At the LAK level, bcc Fe (space group Im-3m) shows a total magnetic moment per atom of 2.75 Bohr magnetons per atom. As measured, it has a saturation moment per atom of 2.22 μB (ground state).
At the DFT-r2SCAN level, copper cadmium indium oxide (CuCdInO₃) (space group P3m1, #156) shows a density of electronic states g(E) within roughly 0.2 eV on either side of the Fermi level of 0.361 states/eV per atom.
According to WC, wurtzite GaN (space group P63mc) (+1% uniaxial strain along [1-100]) has an energy relative to the unstrained structure of 0.803 meV per atom.
At the WC level, Ni3Si (space group Pm-3m) (remark: doubtful) shows a density of electronic states g(E) within roughly 0.2 eV on either side of the Fermi level of 0.453 states/eV per atom.
At the DFT-r2SCAN level, Pb₃Hg₃S₂Se₄ (space group P4mm, #99) shows an average volume per atom of 25.9 A^3/atom.
At the PBE+D3 level, a nanosheet of Sb₂Br₂ClI₃ (remark: doubtful) shows an EA of 3.99 eV.
According to PBE+D3(BJ), LuAgH2F2 (space group R3m) has a calculated energy band gap of 1.98 eV.
According to DFT-r2SCAN, TaTiCN (space group P4/mmm, #123) has an average volume per atom of 10.4 A^3/atom.
At the DFT-PBEsol level, TiSi₃O₈ (space group Cmmm, #65) (ε_biax = -1.6% in the (100) plane) shows an effective mass of electrons of 1.70 m₀.
According to DFT-PBE, Ni2Si (space group Fm-3m) has an average volume per atom of 12.5 A^3/atom. In the lab, Ni2Si (P63/mmc) shows a volume of 10.22 Å³/atom (diffraction).
According to DFT-PBEsol, TiNbCN (space group R3m, #160) ([1-100]–[0001] shear strain: +2.25%) has a density of electronic states g(E) within roughly 0.2 eV on either side of the Fermi level of 0.352 states/eV per atom.
According to GFN1-xTB (tight binding), Ga2PAs (space group R3m) (on the lattice of In2PAs) has a compression modulus of 28 GPa.
According to PET-OMAD-S (machine-learned potential), titanium molybdenum platinum silicide (Ti₂MoPtSi₄) (space group Pm, #6) (ε_biax = +3% in the (001) plane) has an energy relative to the unstrained structure of 18.73 meV per atom and a direction-averaged in-plane stress σip (positive for tension) of 5.884 GPa.
At the LAK level, the Ac-Zn-Pb compound Ac₂ZnPb (space group Fm-3m, #225) shows a density of electronic states g(E) within roughly 0.2 eV on either side of the Fermi level of 0.777 states/eV per atom and an average Fermi velocity of 4.500 10⁵ m/s.
According to DFT-PBEsol, Bi-I (remark: doubtful: it includes the strain energy of another functional's geometry) has a structural energy difference relative to the C2/m form of -19.62 meV per atom.
According to DFT-r2SCAN, α-Zr (external pressure of 4 GPa) has a density of electronic states g(E) within roughly 0.2 eV on either side of the Fermi level of 0.830 states/eV per atom and an average Fermi velocity of 3.837 10⁵ m/s.